First-principles data

According to DFT (r2SCAN), Hf2Ti2C3O [R-3m] (at 15 GPa) has a single-crystal elastic constant C33 of 495.7 GPa, a single-crystal elastic constant C44 of 193.4 GPa, a Voigt-Reuss-Hill Poisson ratio ν_VRH of 0.236, a longitudinal sound velocity vl (polycrystalline) of 7.460 km/s, a transverse sound velocity vt of the polycrystalline aggregate of 4.387 km/s and a Debye temperature from elastic constants of 657.7 K.
According to vdW-DF3-opt1, AgPd₂S₄ [P2/m] (remark: doubtful: it includes the strain energy of another functional's geometry) has a heat of formation of -0.33 eV per atom.
At the DFT (PBEsol) level, BaSe₂Mo₂O₁₁ [Cmc2₁] ((010) biaxial strain, ε = +1.5%) (remark: doubtful) shows a hole eff. mass (directional harmonic avg.) of 3.933 m_e.
According to DFT (r2SCAN), Ti₇Te [Fm3̄m] (at 6 gigapascals) has a unit cell dimension a of 8.108 Å, a crystallographic density Dx of 5.765 g cm⁻³, a mean nearest-neighbour distance of 2.867 Å, a shortest Te–X distance (X in the first shell) of 2.867 Å, a longest center-to-vertex distance in the Te coordination polyhedron of 2.867 Å and a ΔV/V0 of -4.577 %.
According to DFT (PBEsol), Al₅CoMn₄ [P4/mmm] ((001) biaxial strain, ε = +0.5%) has a magnetization M of 0.89 μ_B/atom.
At the HSE06+D3 level, C10H14MgN4O8 [P-1] (at 2 GPa) shows a computed bandgap energy of 4.71 eV.
At the hybrid DFT (HSE06) level, Ni₈MoV [P4/m] shows a D(E) averaged from about 0.2 eV below to about 0.2 eV above EF of 0.577 states/eV per atom.
According to MN12-SX, ZnTa₂O₆ (zinc tantalate) [C2] has a computed min. direct gap of 5.843 eV. As measured, ZnTa2O6 (Pbcn) has a band gap of 4.36 eV.
According to DFT (r2SCAN), MnTe (manganese monotelluride) [I4̄m2] has an atomic volume of 31.4 A^3/atom. Experimentally, MnTe (P63/mmc) has a volume of 25.20 Å³/atom (diffraction).
According to OFR2, Ru₂NbTa₃ [Pm] has a D(E) averaged from about 0.4 eV below to about 0.4 eV above EF of 0.819 states/eV per atom.
At the PET-MAD-S 1.6+D3(BJ) (machine-learned potential) level, PH4Br [P4/nmm] shows an atomic volume of 13.0 A^3/atom.
According to hybrid DFT (HSE06), InSn₄AuSb₄ [P2] (ε_[001] = -1.5%, uniaxial) has a computed bandgap energy of 0.00 eV.
At the DFT (PBEsol) level, MgLa2Co2 [Cmmm] (spins ferromagnetic) shows an atomic volume of 22.8 A^3/atom.
According to DFT (PBEsol), IrF₄ (iridium(IV) fluoride) [Fdd2] (at 7.5 gigapascals) has a computed bandgap energy of 0.00 eV.
At the SevenNet-l3i5 (machine-learned potential) level, Sn₃Au₃PdIn₂ [P3m1] (remark: without LO-TO splitting) shows a highest optical phonon frequency at Γ of 148 1/cm.
According to EAM (force field), Mo₄Ti [C2/m] ((010) biaxial strain, ε = +1%) has a strain energy per atom of 3.709 meV/atom and a mean biaxial stress (tension positive) of 3.646 GPa.